Computed values

According to HSE, Sc₂GaSb (space group Cmcm, #63) (-3.6% uniaxial strain along [001], other dimensions held) has a density of states within about 0.2 eV of the Fermi level of 0.363 states/eV per atom.
According to GGA-PBEsol, Cd2HfTiO6 (space group R3) has a theoretical band gap of 3.01 eV.
At the HISS+SOC level, Cu₆Si (space group R3̄m, #166) shows a density of states within about 0.2 eV of the Fermi level of 0.205 states/eV per atom.
According to HSE12s, HfZr₂Se₆ (space group P3̄1c, #163) (+1% biaxial strain in the (0001) plane) has a theoretical band gap of 1.05 eV.
According to GGA-PBEsol, Ni₃Te₄ (space group C2/m, #12) has a density of states within about 0.2 eV of the Fermi level of 0.558 states/eV per atom.
According to GGA-PBEsol, Ca₂HfTiO₆ (space group P4/mcc, #124) (remark: doubtful) has a hole mass (harmonic mean over directions) of 0.724 m_e.
According to RS-DDH, RbAlSe₂O₈ (space group P3̄m1, #164) (at 8 GPa) has an onset of strong absorption (10 per μm) of 8.379 eV, a reflectance at 589 nm of 5.377 %, a refractive index at 589 nm of 1.604, an extinction coefficient at 589 nm of 0.000, a refractive index at 193 nm of 1.728 and an extinction coefficient at 193 nm of 0.000.
According to r2SCAN+D3(BJ), Hf₂NbTe₆ (space group P3̄1m, #162) (P-31m order with 33% unlike pairs) has a density of states within about 0.4 eV of the Fermi level of 0.411 states/eV per atom and an energy relative to the P-31m order with 67% unlike pairs of -7.582 meV/atom.
According to HSE, MgCd₃S₂TeSe (space group Pm, #6) has a theoretical smallest direct gap of 1.552 eV.
As measured, unstrained RuAsSe (arsenopyrite type, P21/c) has a density of 8.11 g/cm³ (298 K, X-ray density). According to HSE, RuAsSe (space group P2₁, #4) (+3% biaxial strain in the (001) plane) has a lattice constant a of 6.241 Å, a lattice constant b of 6.238 Å, a lattice constant c of 6.107 Å, a density of 7.793 g/cm³, a mean distance to the nearest neighbour of 2.441 Å and a shortest distance from Se to its first shell of neighbours of 2.413 Å.
According to HSE, NaMg2AlSeS3 (space group Cm) (-1% biaxial strain in the (010) plane) has an electron effective mass of 0.26 m_e.
At the AM05 level, LaPtPO (space group P4/nmm, #129) shows a density of states within about 0.2 eV of the Fermi level of 0.338 states/eV per atom.
As measured, HgS (F-43m) has a density of 7.73 g/cm³ (cubic, black, 293 K) and a = 5.852 Å (sphalerite, 298 K). According to r²SCAN, zinc-blende HgS has a density of 7.381 g/cm³, a mean distance to the nearest neighbour of 2.571 Å, a lattice constant a of 5.938 Å and a shortest distance from Hg to another atom of 2.571 Å.
Experiment gives unstrained TaRu (P4/mmm) a volume of 15.79 Å³/atom (diffraction). According to TM, beta′-TaRu (+1% biaxial strain in the (100) plane) has a volume of 15.8 Å³/atom.
At the revTPSS level, AgSc₃As₂Te₂ (space group P4̄m2, #115) (remark: doubtful: it includes the strain energy of another functional's geometry) shows a formation energy of -0.77 eV/atom.
According to MACE-MPA-0 (machine-learned potential), ScHfNO2 (space group I212121) has a lowest optical phonon at the zone centre (negative if imaginary) of -33.47 cm⁻¹.
According to MS2, SnTe₃ (space group P4/nmm, #129) (remark: doubtful) has a density of states within about 0.2 eV of the Fermi level of 0.451 states/eV per atom.
According to DD-r2SCANH, MnTiF6 (space group Fm-3m) has a magnetic moment of 0.62 μB/atom.
According to PET-OMAD-S (machine-learned potential), Y₃Sb₂Se (space group Immm, #71) has a formation energy of -1.44 eV/atom.
At the GGA-PBEsol level, CoPd₂RuGe₈ (space group C2, #5) shows a formation energy of -0.26 eV/atom.
According to LDA (VWN), Zr₄NiPt₃Ge₄ (space group Pm, #6) (remark: doubtful: the average over energy may be far from the value at the Fermi level itself, and can even change the other way) has a density of states within about 0.4 eV of the Fermi level of 0.349 states/eV per atom.
According to vdW-DF3-opt2, InGaPSb (space group Pmmm) (on the lattice of InGaAsSb) has a density of states within about 0.2 eV of the Fermi level of 0.504 states/eV per atom and a mean Fermi velocity of 6.873 10⁵ m/s.
According to rev-vdW-DF2, SeBr3 (space group Cm) (on the lattice of TeBr3) (remark: doubtful) has a hole mass (harmonic mean over directions) of 2.347 m_e.
According to HSE, In₂Al₁₀AsP₇Sb₄ (space group Cm, #8) (on the lattice of Ga2Al10AsP7Sb4) has a theoretical band gap of 0.76 eV.